DFT results

r2SCAN run on silver rhodium fluoride (AgRhF4) [P21/c], point defect Co_Rh, 1-in-4 replacement finished: net spin magnetisation per cell = 3.919 Bohr magnetons, maximum site-projected spin moment = 2.979 Bohr magnetons
r2SCAN+D3(BJ)-ATM run on niobium indium gallium boride (Nb4InGaB2) [P-6m2], point defect Ga_In (q = 0), 32-atom simulation cell, with respect to the elemental phases finished: E_form = -0.06 eV
r2SCAN+D3(BJ)-ATM run on intermetallic SrRhZn (110) [Pnma], film thickness 7.7 Å finished: electronic density of states near the Fermi level (within about 0.2 eV) = 0.484 states/eV per atom
PBEsol run on intermetallic Sc4PtAu2Zn (11-20) [R-3m], film thickness 11.7 Å finished: computed VBM–CBM gap = 0.00 eV
r2SCAN run on B2 Mo5 P1 [I4/mcm] finished: lattice parameter a = 5.969 Å, c-axis lattice parameter = 11.10 Å [observed: a = 5.971, c = 11.07 Å (tetragonal Cr5B3-type (T2 phase), 300 K, powder XRD)]
LDA run on manganese telluride (MnTe2) [P-3m1] finished: electronic density of states near the Fermi level (within about 0.4 eV) = 0.688 states/eV per atom, electron spin polarization in an energy window around E_F = -6.84 %, maximum site-projected spin moment = 3.373 Bohr magnetons [observed: MnTe2 (cubic, Pa-3): ordered moment = 5 μB (for Mn, 4.2 K)]
PBEsol run on intermetallic MgSc3Fe2 (110) [P4/mmm], film thickness 6.6 Å finished: γ_surf = 1.63 J/m²
vdW-DF-C09 run on Bi1 C1 Y3 (100) [P4/mbm], film thickness 10.3 Å (remark: doubtful: it includes the strain energy of another functional's geometry) finished: γ_surf = 1.42 J/m²
PBEsol run on tantalum titanium oxide (TaTi2O6) [P42/mnm], (001) slab, film thickness 8.9 Å finished: ionisation energy = 3.70 eV
r2SCAN run on NbPt5Pd2 [I4/mmm], neutral Pt vacancy (next to 4 Nb and 8 Pt), 32-atom cell finished: electronic density of states near the Fermi level (within about 0.4 eV) = 0.724 states/eV per atom
AM05 run on Nb4VC2N3 [P3m1], Co substituting for V, 1 in 4 finished: electronic density of states near the Fermi level (within about 0.4 eV) = 0.427 states/eV per atom, electron spin polarization in an energy window around E_F = -0.35 %, maximum site-projected spin moment = 0.952 Bohr magnetons
HSE06 run on Ag3 Cd2 Cu1 Ge2 S2 Te6 [P1] finished: ΔE_mix vs. Cm Cu2CdGeSTe3 and Cm Ag2CdGeSTe3 = 4.179 meV per atom
r2SCAN run on ZrTaMo14 [Cmmm], neutral He interstitial, 32-atom cell finished: largest displacement magnitude among host-lattice atoms = 0.141 Å
vdW-DF3-opt2 run on wurtzite-stannite Cu2CdSiS4, point defect Te_S (site 2 of 3), 1-in-16 replacement finished: computed width of the largest electronic gap close to E_F = 0.735 eV, computed energy separation between the highest filled and lowest empty states = 0.735 eV [observed: undoped Cu2CdSiS4 (wurtz-stannite, Pmn21): band gap = 2.45 eV (300 K, indirect)]
rMS-RPBEl run on yttrium selenide (Y3Se2) [R-3c], (10-11) slab, film thickness 11.3 Å finished: electron work function = 2.79 eV
HSE06 run on LiAlS2 [I-42d] finished: lattice parameter a = 5.563 Å, c-axis lattice parameter = 10.20 Å, D_calc = 2.063 g cm⁻³, average nearest-neighbour interatomic distance = 2.302 Å, average bond length from S to its 4 closest atoms = 2.347 Å
HSE06 run on intermetallic RhPt3 [I4/mmm], point defect Ir_Rh, 1-in-8 replacement finished: electronic density of states near the Fermi level (within about 0.4 eV) = 1.210 states/eV per atom
PBEsol run on intermetallic Mn3Co4Ga [I4/mmm] (remark: doubtful: it relaxed to a cell whose proportions differ from the given one's by over 8%) finished: electronic density of states near the Fermi level (within about 0.4 eV) = 0.690 states/eV per atom, electron spin polarization in an energy window around E_F = 74.64 %, maximum site-projected spin moment = 2.863 Bohr magnetons
PBEsol run on strontium tantalum oxide (Sr3Ta2O7) [I4/mmm], point defect Bi_Ta, 1-in-4 replacement finished: substitution energy = 4.33 eV
r2SCAN run on intermetallic FeRh2Al8 (001) [Immm], film thickness 10.7 Å (remark: not the ground state) finished: γ_surf = 1.80 J/m²
DD-r2SCANH run on Cd1 P2 Si1 [I-42d] finished: computed width of the largest electronic gap close to E_F = 2.103 eV, computed energy separation between the highest filled and lowest empty states = 2.103 eV [observed: band gap = 2.2 eV (chalcopyrite, 0 K)]
vdW-DF-cx run on mercury oxide (HgO) [P3221], point defect As_Hg, 1-in-12 replacement (remark: doubtful: it includes the strain energy of another functional's geometry) finished: substitution energy = -0.15 eV
HSE03 run on titanium tantalum aluminum carbide (Ti2Ta2AlC3) [P3m1] finished: elastic stiffness c33 = 384.1 GPa, elastic stiffness c44 = 174.1 GPa, polycrystalline Poisson's ratio ν (Hill average) = 0.195
HSE06 run on Pb6 S2 Se1 Te3 [C2], point defect V_Te (q = 0) (site 1 of 3), 36 atoms/cell finished: computed width of the largest electronic gap close to E_F = 0.596 eV, computed energy separation between the highest filled and lowest empty states = 0.596 eV
r2SCAN+rVV10 run on scandium indium gallium nitride (Sc2In2GaN5) [C2/m], (100) slab, film thickness 13.8 Å finished: electron work function = 5.33 eV
HSE12 run on V4WRu, (110) film, about 8 Å thick finished: computed VBM–CBM gap = 0.00 eV
r2SCAN+D3(BJ)-ATM run on ZnIn2SnO6 [R3], neutral Sn interstitial, 40-atom cell, from the pure elements finished: E_form = 6.31 eV
PBEsol+D3(BJ) run on Al6 As10 Ga9 P3 Te2 [P1], well-separated dopants finished: computed width of the largest electronic gap close to E_F = 0.891 eV, computed energy separation between the highest filled and lowest empty states = 0.000 eV
LDA run on intermetallic Ca2Ni4AlGa3 [C222] (remark: doubtful: it includes the strain energy of another functional's geometry) finished: ΔE_mix vs. I4/mmm CaNi2Ga2 and I4/mmm CaNi2Al2 = -0.343 meV per atom
rSCAN run on Ag2 In2 S1 Se1 Te2 [C2] (remark: doubtful: it includes the strain energy of another functional's geometry) finished: ΔE_mix vs. C2 Ag2In2STe3 and C2 Ag2In2SSe3 = 9.520 meV per atom
PBEsol run on As1 Na1 O4 Zn1 [I-4] finished: elastic stiffness c33 = 26.83 GPa, elastic stiffness c44 = 26.84 GPa, polycrystalline Poisson's ratio ν (Hill average) = 0.297, longitudinal wave velocity of the polycrystalline aggregate = 3.753 km/s, shear sound speed (polycrystalline) = 2.016 km/s, θ_D from elastic constants = 275.6 K
r2SCAN run on orthorhombic LaTiO3 [Pnma], Ag substituting for Ti, 1 in 8 finished: electronic density of states near the Fermi level (within about 0.4 eV) = 0.388 states/eV per atom